BiTaO4 in Pnna by AM05 → lattice parameter a 5.671 angstrom, cell length b 11.795 angstrom, c 4.987 angstrom [experiment: a = 5.638, b = 11.773, c = 4.961 Å (diffraction, on the paper's own axes)]
fluorite-type SrCl2 by revPBE+D3 → calculated lowest direct bandgap 5.71 eV [experiment: band gap = 7.5 eV]